First-principles data

Formula  Space group  System  expt.  Theory  Remark  Result
delta-GaSe  -  nanosheet, 1L nanosheet  GaSe (P63mc): band gap = 2.3 eV (film, 3 layers, 77 K, scanning tunnelling spectroscopy)  HSE06+D3(BJ)  -  calculated minimum direct energy gap 3.049 eV
TiNiSi  F-43m  (110) surface, 5.9 Å film  -  MACE-MPA-0 (machine-learned potential)  -  surface energy σ 2.02 J m⁻²
ordered Sc0.25Al0.75N  Pm-3m  neutral antisite Al on the Sc sublattice, cell size N_atoms = 32  -  DFT (PBEsol)  -  average outward displacement of the defect's nearest neighbors -0.078 Å; largest displacement of a host atom 0.078 Å
LaScO3  P21/m  -  -  DFT (PBE)  -  arithmetic mean of the Voigt and Reuss shear moduli 40.09 GPa; modulus of elasticity (Hill average) 103.9 GPa; highest Γ-point phonon frequency of the simulation cell 592.2 cm⁻¹; Poisson's ratio (Voigt–Reuss–Hill average) 0.296; longitudinal sound velocity v_l (polycrystalline) 5.404 km/s; speed of sound (shear waves, polycrystal) 2.908 km/s
Tl2O  R-3m  nanosheet, 2-layer slab  -  rVV10  -  cleaving energy 0.44 J m⁻²
GeSiO4  Cmmm  (010) surface, 12.3 Å film  -  PBEsol+D3  -  E_vac − E_CBM 5.46 eV
TiS2  I-42d  (110) surface, 9.6 Å film  -  DFT (PBE)  doubtful: the cells may differ in a second way, such as a distortion that only some of them made, so their differences needn't come from the stated change  E_vac − E_CBM 5.34 eV
GeLu2TiO6  R3  -  -  MACE-MPA-0 (machine-learned potential)  -  E_form -3.07 eV per atom
NbB2  Cmmm  -  -  DFT (PBEsol)  -  electronic density of states near the Fermi level (within about 0.4 eV) 0.325 states/eV per atom; polarization-averaged intraband plasma energy 8.478 eV; mean ρ_0 × λ over crystal directions 6.069 10⁻¹⁶ Ω m²
GaInAsBi(11-20) surface  P3m1  slab thickness = 8.7 Å  -  PBE+D3(BJ)  -  ionization energy 4.55 eV
α-MoGe2  -  Si substitutional on Ge (10-fold site), with 12.5% silicon  -  DFT (PBEsol)  -  cell parameter a 6.293 Å; length of lattice vector b 3.417 Å; unit-cell parameter c 8.537 Å; ⟨d⟩ from the doped site to its 10 NNs 2.746 Å; ΔV_atom/V_atom -1.138 %
hexagonal GdH3O3  -  -  saturation moment per atom = 0.9986 μB (powder, in a saturating field, 2 K, SQUID magnetisation)  DFT (PBE)  -  net magnetization 1.00 μB per atom
LiAgAu2I8  P-1  neutral I-site vacancy (next to 1 Au and 2 Li), cell size N_atoms = 24  -  PBE+D3(BJ)  -  average outward displacement of the defect's nearest neighbors 0.239 Å; largest displacement of a host atom 0.444 Å
RuPdSi4  R-3m  -  -  DFT (PBEsol)  -  cell parameter a 4.006 Å; unit-cell parameter c 19.77 Å
MnPdGe(10-10) surface  P-62m  slab thickness = 16.0 Å  -  DFT (PBE)  -  net magnetization 1.13 μB per atom
BaSrZrTiO6  Pmmm  -  -  DFT (PBEsol)  -  average distance from Sr to its 12 nearest neighbors 2.849 Å
YNbO4  P21  -  YNbO4 (β-fergusonite, C2/c): density = 5.57 g/cm³ (calculated from cell)  DFT (PBEsol)  -  cell parameter a 5.158 Å; length of lattice vector b 5.177 Å; unit-cell parameter c 5.333 Å; density 5.789 g/cm^3; average nearest-neighbour interatomic distance 2.016 Å; interaxial angle β in the conventional cell 98.01 °
Sc4CdPb(11-20) surface  P-6m2  slab thickness = 10.0 Å  -  DFT (PBE)  -  vacuum work function 3.09 eV
TiPdGe  P31m  Si substitutional on Ge (next to 3 Pd and 6 Ti), 1 out of 9  -  PET-OMat-S (machine-learned potential)  -  energy of substitution -0.37 eV
rock-salt YN(110) surface  Fm-3m  slab thickness = 6.9 Å  -  DFT (PBEsol)  -  ionization energy 2.86 eV
ZrSnS3Se  P3m1  -  -  DFT (LDA)  -  calculated largest eigenvalue gap in the neighborhood of the Fermi level 0.584 eV; calculated energy of the lowest unoccupied state relative to the highest occupied state 0.584 eV
HfZrN2  P4/mmm  (110) surface, 9.1 Å film  -  SevenNet-0 (machine-learned potential)  -  surface energy σ 0.97 J m⁻²
IrCuGe2  Pnnm  -  -  PET-MAD-S 1.6 (machine-learned potential)  -  atomic volume 15.8 Å³/atom
VTaC2  P4/mmm  -  -  SevenNet-l3i5 (machine-learned potential)  -  compression modulus 318 GPa